At the r2SCAN level, SrBa₅O₆ in C2/m shows a formation energy of -2.8 eV per atom.
At the r2SCAN+rVV10 level, MnIn16GeAs6Se36 in P1 shows a formation energy of -0.5 eV per atom.
At the r2SCAN level, a (111) slab of SnRhSb in F4̄3m shows a γ_surf of 0.6 J/m².
At the r2SCAN level, a (201) slab of AlCa₅SiSb in Ima2 shows a γ_surf of 0.7 J/m².
According to r2SCAN, TaInN₂ in Ima2 has a magnetic moment of 0.0 μ_B/atom.
According to r2SCAN, Al₅Cu₃Ni₄MnTi in R3m has a formation energy of -0.5 eV per atom.
According to r2SCAN+rVV10, the (0001) surface of BaSn2Bi in R-3m has a γ_surf of 0.5 J/m².
According to r2SCAN, a (011̄5) slab of ordered Sr₀.₂₅Ca₀.₇₅Zr₄C₃N₂ in R3̄m (remark: on the Ca2Zr8C6N3 side of (01−15), nearest to Ca and N) has an energy barrier for NH₃ dissociation from the molecularly adsorbed state (r²SCAN) of 0.44 eV, an E_TS for NH₃ dissociation in r2SCAN of -0.34 eV and a final-state energy for NH₃ dissociation onto adjacent sites (r2SCAN) of -1.12 eV.
According to the Bethe-Salpeter equation (on r2SCAN's bands), LiSb₃O₈ in Immm has a BSE-calculated electron–hole binding energy of the lowest-lying spin-singlet exciton of 0.230 eV, an energy of the first non-dark singlet exciton relative to the lowest singlet of 230 meV and a singlet–triplet energy gap ΔE_ST of 16.8 meV.
At the HSE06+D3 level, Sr11CdSn12O24 in Amm2 shows a formation energy of -2.0 eV per atom.
At the r2SCAN level, a (109) slab of Pt₃Pd₄Ni₂ in I4/mmm shows a work function Φ of 5.2 eV.
At the r2SCAN level, the (100) surface of BeGa2O4 in Pnma shows a γ_surf of 1.6 J/m².
At the r2SCAN+rVV10 level, a (112̄0) slab of Zr₂Y₂O₆ClF in R3m shows a γ_surf of 1.3 J/m².
At the r2SCAN level, Be₂Hf in P6/mmm shows a formation energy of -0.2 eV per atom.
At the r2SCAN+rVV10 level, zinc tin diphosphide in R3̄m shows a crystallographic density D_x of 4.46 g/cc, an E_compound − E_competing phases of 143 meV atom⁻¹ and a cohesive energy of 3.18 eV per atom. In the lab, ZnSnP2 (chalcopyrite, I-42d) shows a density of 4.53 g/cm³ (from lattice constants).
At the r2SCAN+rVV10 level, ReTe3 in I4mm shows a bulk modulus B_0 of 22 GPa.
At the r2SCAN level, a (112) slab of SnPd₅Sc in P4/mmm shows a work function Φ of 4.6 eV.
According to HSE06, disilver selenide in P2₁/c has a theoretical smallest direct band-gap energy E_g,dir of 0.81 eV. When Ag2Se (P212121) is measured, the band gap is 0.15 eV.
At the r2SCAN level, Mg₇O₆F₂ in P3̄m1 shows a bulk modulus B_0 of 74 GPa.
According to r2SCAN, Sn₂Ta₁₃C₁₂ in R3̄m has a crystallographic density D_x of 13.33 g/cc, an E_compound − E_competing phases of 39 meV atom⁻¹, a cohesive energy of 8.07 eV per atom and a density of states at the Fermi level of 0.29 per eV per atom.
At the r2SCAN+U+rVV10 level, a (001) slab of Ti₃Y₂Cs₂O₁₀ in P1̄ shows an ionisation energy of 2.8 eV.
At the r2SCAN+rVV10 level, Cs₃TeSe in P6̄ shows a magnetic moment of 0.0 μ_B/atom.
At the RPBE level, a (001) slab of Au₄Cu₆Pt₂Y in Immm (remark: on the YPt2Au2 side of (001), nearest to Pt) shows an activation barrier E_a for dissociating gaseous CO₂ on the surface, calculated with the RPBE functional of 0.71 eV, a DFT-RPBE CO₂ dissociation barrier relative to the adsorbed molecule of 1.40 eV, a transition-state energy E_TS for dissociative adsorption of CO₂ with the RPBE functional of 0.71 eV and a final-state energy E_FS for CO₂ dissociation (adjacent fragments, RPBE) of 0.13 eV.
According to r2SCAN, the (10-13) surface of Hf2SnN MAX phase in P63/mmc has a work function Φ of 3.9 eV.